DFT results

Formula; Symmetry; System; expt.; Theory; Atomic volume [Å3/atom]
Cd₄LaCa; #44; -; -; DFT (r2SCAN); 26.9
ZrTe₂; #164; -; -; vdW-DF3-opt2; 29.5
Sc3SbTe2; R3m; no spin; -; r2SCAN+rVV10; 25.4
Ge8Te7Se; R3m; -; -; r2SCAN+D4; 27.5
Ti₇HfZn₁₆O₃₂; #12; -; -; r2SCANh; 10.8
Cd₄MgSe₅; #82; -; -; r2SCAN+rVV10; 27.9
Cr₁₅Ca₁₆SeO₄₈; #2; -; -; r2SCAN+U; 10.5
ScLi₃Cl₆; #5; -; -; DFT (r2SCAN); 20.8
TaNi2Te3; P21/m; -; -; r2SCAN+rVV10; 22.8
MnTl₂Cl₄; #11; -; -; r2SCAN+rVV10; 28.5
Nb₂Sn₂O₇; #12; -; -; r2SCANh; 14.2
SnCaTe₂; #166; -; -; DFT (r2SCAN); 33.0
Cd2Si2As3P; C2; -; -; hybrid DFT (HSE06); 23.2
Ga₂Ag₁₃; #2; -; -; r2SCAN+rVV10; 16.8
Ca23CuSn4O32; Amm2; -; -; r2SCANh; 14.2
V₁₆Bi₁₅SbO₆₄; #119; -; -; DFT (r2SCAN); 14.3
Na₃PO₄; #31; -; -; DFT (r2SCAN); 13.5
Cr₈CaSr₇O₃₂; #1; -; -; DFT (r2SCAN); 14.1
Zr3TaN2; Cmcm; -; -; DFT (r2SCAN); 15.3
ReAgO₄; #88; -; volume = 14.18 Å³/atom (297 K, diffraction); DFT (r2SCAN); 13.9
stannite Ag2CdGeSe4; I-42m; -; -; hybrid DFT (HSE06); 26.6
CsDyMgTe3; Cmcm; -; -; r2SCAN+rVV10; 36.9
Tb3GeSe2; Immm; -; -; DFT (r2SCAN); 24.7
ZnGa3; Pm-3m; -; -; DFT (r2SCAN); 16.9
Pb3TeSe2; P-3m1; -; -; vdW-DF3-opt2; 30.9
InKTe₂; #140; -; volume = 33.53 Å³/atom (diffraction); DFT (r2SCAN); 35.2
Sb2Te3; P-3m1; no spin; Sb2Te3 (R-3m): volume = 31.97 Å³/atom (302 K, diffraction); r2SCAN+rVV10; 33.4
Pd4AgAu3; I4/mmm; -; -; DFT (r2SCAN); 16.1
Cu₂EuLiP₂; #164; -; -; DFT (r2SCAN); 15.6
HfPtZn2; Fm-3m; -; -; DFT (r2SCAN); 15.3
Nb₅TiC₅; #8; -; -; DFT (PBEsol); 11.8
defect chalcopyrite Ga₂CdTe₄; -; -; volume = 31.32 Å³/atom (diffraction); HSE06+D3; 30.5